Sr₅Ge₃ (No. 140), (112) surface plane | r²SCAN | work function Φ: 2.14 eV
Hf₃Os₂Au₂ (No. 139) | r²SCAN | theoretical density: 17.77 g/cm^3 | decomposition energy (negative if stable): 61 meV atom⁻¹ | E_coh: 6.67 eV per atom | electronic DOS g(E_F): 0.26 per eV per atom
Rb2ScAl9C2Se12 (P-4m2), (110) surface | r²SCAN | surface formation energy: 0.73 J m-2
Zr₇Sb₂N₆ (No. 164) | r²SCAN | theoretical density: 7.06 g/cm^3 | decomposition energy (negative if stable): 81 meV atom⁻¹ | E_coh: 6.52 eV per atom | electronic DOS g(E_F): 0.32 per eV per atom
Hf₄GeB₆ (No. 187) | r²SCAN | heat of formation: -0.97 eV per atom
Al47PbSi16 (I4/mmm) | GGA-PBEsol | cell volume per atom: 15.9 Å^3/atom
W₂O₃(BO₃)₂ (No. 167) | r²SCAN | high-frequency dielectric constant ε_∞ (r2SCAN): 4.66
Mn₃GaN (No. 221) | r²SCAN | net magnetization after relaxing the spin orientations: 0.00 T | stabilisation of the most favourable collinear or non-collinear magnetic structure with respect to FM: 181 meV per magnetic atom
Ca₇Mn₁₆SiAs₁₆ (No. 8), (010) surface plane | r²SCAN | surface formation energy: 0.89 J m-2
ScMoN2 (Pnma), no spin | r²SCAN | cell volume per atom: 10.7 Å^3/atom
Hf3Pt (Pm-3n), (211) surface | r²SCAN | surface formation energy: 1.91 J m-2
ThP₂O₇ (No. 29) | r²SCAN | stabilization energy due to electron self-trapping: 1.22 eV | electron polaron level depth (E_CBM − ε_pol): 2.59 eV | depth of the self-trapped electron level on Th: 2.59 eV
TiSi2-type TiGe₂, Heᵢ center | r²SCAN | binding energy (BE) of one additional He atom: -3.47 eV | effective volume of one added helium atom: 12.8 Å^3 | change in total magnetization of the cell upon insertion of one He atom: 0.00 Bohr magnetons
LiBaGa2AlN4 (I4/m) | r²SCAN+rVV10 | K_0: 129 GPa
Mg3Si4O10F2 (Cc) | r²SCAN+rVV10 | net magnetic moment μ: 0.00 μB/atom
ordered Mg₀.₂Zn₀.₈Al₂O₄ (No. 160) | r²SCAN | cell volume per atom: 9.5 Å^3/atom
Zr₁₄C₁₀O₂N₃ (No. 164), (0001) surface plane | r²SCAN | surface formation energy: 0.25 J m-2
VSbO₅ (No. 92) | r²SCAN+U | net magnetic moment μ: 0.00 μB/atom
Ba₄Sr₅Mn₈TiO₂₇ (No. 160) | r²SCAN | K_0: 89 GPa
Mg₃Ag₅ (No. 115) | LDA | heat of formation: -0.22 eV per atom
KCuZrTeSe₂ (No. 63) | r²SCAN | net magnetic moment μ: 0.00 μB/atom
CaScAl₃O₇ (No. 2) | a calculation of effective masses (r²SCAN on HSE06's structure, without spin-orbit coupling) | smallest principal value of the conduction-band effective mass tensor: 0.46 m0 | effective electron mass m_n* in the direction of largest mass: 0.55 m0 | DOS effective mass of electrons m_de: 0.50 m0 | interband spacing to the next-higher band at the electron band edge: 0.91 eV | smallest vertical gap to the next band up among states near the conduction band edge: 0.78 eV | abs(E_c↑ − E_c↓): 0.00 eV
SrMn(PO₄)₂ (No. 12) | r²SCAN+U | K_0: 83 GPa
TlLaMgWO₆ (No. 11) | HSE | heat of formation: -2.48 eV per atom
Zr3SiN (Cmcm) | r²SCAN | theoretical density: 6.31 g/cm^3 | decomposition energy (negative if stable): -25 meV atom⁻¹ | E_coh: 6.61 eV per atom | electronic DOS g(E_F): 0.43 per eV per atom
Ti₅GeO₁₂ (No. 119) | r²SCAN+U | G: 62 GPa | Young's modulus E: 168 GPa
Ba₃Sb₂O (No. 55) | r²SCAN+rVV10 | calculated electronic band gap: 0.66 eV
beta-SiB₃ | HSE | calculated electronic band gap: 2.15 eV; vs expt.: band gap = 2.0 eV (diffuse reflectance)
Co₂Ni₂Pt₅ (No. 139), (001) surface plane | r²SCAN (remark: on (001), next to Pt) | ΔE‡_diss from H₂O(g) (r²SCAN): 0.93 eV | E_a(H₂O* dissociation, r2SCAN): 1.21 eV | TS energy for H₂O bond scission calculated with the r2SCAN meta-GGA: 0.93 eV | final-state energy for H₂O dissociation onto adjacent sites (r2SCAN): 0.42 eV
CuZnVO4 (Imma) | r²SCAN+U (remark: the magnetic order is undecided) | net magnetic moment μ: 0.00 μB/atom
RhTaO4 (I41md), (100) surface | r²SCAN | molecular CH₄ adsorption energy (DFT, r2SCAN): -0.60 eV
ZrGa2Al (I4/mmm), (101) surface | r²SCAN | work function Φ: 4.32 eV